Calculated properties

[HSE] TlHBr2 in #140, +1.5% shear strain between [110] and [001]: me* = 0.32 m0
[GGA-PBEsol] wolframite-type GaTaO4 in P2/c, +2% biaxial strain in the (001) plane: ΔE vs. the undeformed cell = 9.028 meV per atom, ⟨σ∥⟩ (tension positive) = 6.585 GPa
[r2SCAN+rVV10] PbS (lead sulphide) in #186, -1% biaxial strain in the (0001) plane: perpendicular strain ε⊥ along the (0001) normal = 1.673 %
[TM] SnO2 in C2/m: computed bandgap = 1.53 eV; vs lab value: SnO2 (tetragonal, P42/mnm): band gap = 3.6 eV
[r2SCAN+D3(BJ)] GaAl2As3 in #156, +2.4% biaxial strain in the (0001) plane: directionally averaged hole effective mass (harmonic mean) = 0.210 m0
[HSE] Mn4Fe3Ni in P-4m2 (remark: doubtful): heat of formation = 0.13 eV atom⁻¹
[TM] Ga5P4As in #166 (remark: doubtful: it includes the strain energy of another functional's geometry): heat of formation = -0.06 eV atom⁻¹
[r²SCAN] PbTiP2O8 in #12: average distance from the Pb site to its 6 nearest neighbors = 2.651 Å
[PBEsol+SOC] Rh3Ni in #194, at 8 GPa: N(E) within ~0.2 eV of EF = 1.489 states/eV per atom, largest on-site spin moment = 0.825 μ_B, max. abs. orbital moment on a single atom = 0.041 μ_B
[rVV10] alpha-CF4 in C2/c, at 1.5 GPa (remark: doubtful: two programs disagree under rVV10): average volume per atom = 11.2 Å3/atom; vs lab value: CF4 (C2/c) at ambient pressure: volume = 13.28 Å³/atom (diffraction)
[TASK] K2AlGaS4 in #5, on the lattice of Rb2AlGaS4: me* = 2.28 m0
[MACE-MPA-0 (machine-learned potential)] EuPdRuGe2 in #119 (remark: without LO-TO splitting): highest phonon wavenumber at q = 0 (without LO–TO splitting) = 225 cm^-1